Computed values

At the BLYP level, tetragonal C2Ce [No. 139] shows a volume of 16.2 Å³ per atom. Measurements on it find a volume of 16.21 Å³/atom (diffraction).
At the vdW-DF3-opt2 level, wolframite-type MgO4W [No. 13] shows a volume of 11.0 Å³ per atom. As measured, it has a volume of 11.00 Å³/atom (diffraction).
At the MS2 level, BO2Rb [No. 167] shows a volume of 16.1 Å³ per atom. Experiment gives BO2Rb (R-3c) a volume of 16.12 Å³/atom (293 K, diffraction).
According to rVV10, ClO8Pb2Se2V [No. 4] has a volume of 16.1 Å³ per atom. In the lab, ClO8Pb2Se2V (P21) shows a volume of 15.75 Å³/atom (293 K, diffraction).
According to MACE-MPA-0 (a learned potential that was trained on PBE), at its own relaxed structure and not DFT's, CdI2-type Cl2Ti [No. 164] has a volume of 22.2 Å³ per atom.
According to rev-vdW-DF2, Au2V [No. 63] has a volume of 16.4 Å³ per atom. Measurements on it find a volume of 15.93 Å³/atom (diffraction).
At the PBEsol level, D023 Al3Zr [No. 139] shows a volume of 17.1 Å³ per atom. Experiment gives it a volume of 17.34 Å³/atom (diffraction).
According to rev-vdW-DF2, L12 YPt3 [Pm-3m] has a volume of 17.2 Å³ per atom. When YPt3 (Pm-3m) is measured, the volume is 16.84 Å³/atom (diffraction).
According to r2SCAN+D4, AsRb3S11Ta2 [No. 9] has a volume of 26.3 Å³ per atom. Measurements on it find a volume of 25.67 Å³/atom (100 K, diffraction).
According to revTPSS, cubic SrTiO3 [Pm-3m] has a volume of 12.0 Å³ per atom. Experimentally, it has a volume of 11.85 Å³/atom (diffraction).
At the OFR2 level, tetragonal SiU3 shows a volume of 18.6 Å³ per atom. Measurements on it find a volume of 19.77 Å³/atom (diffraction).
At the PBE+U level, Mo2N [I41/amd] shows a volume of 14.3 Å³ per atom. Experimentally, Mo2N (I41/amd) has a volume of 11.76 Å³/atom (diffraction).
At the MS2 level, cubic Cl2Sr shows a volume of 28.3 Å³ per atom. Experimentally, it has a volume of 28.30 Å³/atom (diffraction).
According to HSE06+D3, CdCl2 [No. 166] has a volume of 24.4 Å³ per atom. Measurements on CdCl2 (R-3m) find a volume of 24.94 Å³/atom (diffraction).
At the B3LYP level, Ba2InTe5Y [No. 36] shows a volume of 39.5 Å³ per atom. When it is measured, the volume is 35.49 Å³/atom (153 K, diffraction).
According to BLYP, Li2SO4·H2O [No. 4] has a volume of 11.1 Å³ per atom. As measured, it has a volume of 10.33 Å³/atom (diffraction).
At the LAK level, α-AsMn shows a volume of 18.7 Å³ per atom. In the lab, AsMn (Pnma) shows a volume of 16.73 Å³/atom (diffraction).
According to vdW-DF2, zircon-type CrO4Y has a volume of 14.0 Å³ per atom. In experiments on CrO4Y (I41/amd), the volume is 13.17 Å³/atom (diffraction).
At the rVV10 level, Ba(IO3)2·H2O [No. 15] shows a volume of 15.0 Å³ per atom. When it is measured, the volume is 14.91 Å³/atom (diffraction).
According to rev-vdW-DF2, Mn2O3 [No. 61] has a volume of 10.5 Å³ per atom. In experiments on it, the volume is 10.43 Å³/atom (diffraction).
According to vdW-DF-cx, yellow ClIn has a volume of 27.8 Å³ per atom. In the lab, ClIn (P213) shows a volume of 29.56 Å³/atom (diffraction).
According to BEEF-vdW, Cs2Ge3Se8Zn [No. 19] has a volume of 34.3 Å³ per atom. Experiment gives it a volume of 30.14 Å³/atom (293 K, diffraction).
At the revPBE level, CdCsSe3Y [No. 63] shows a volume of 34.6 Å³ per atom. In the lab, CdCsSe3Y (Cmcm) shows a volume of 30.91 Å³/atom (153 K, diffraction).
According to B3LYP, LaVO4 [P21/c] has a volume of 14.4 Å³ per atom. In experiments on it, the volume is 13.91 Å³/atom (diffraction).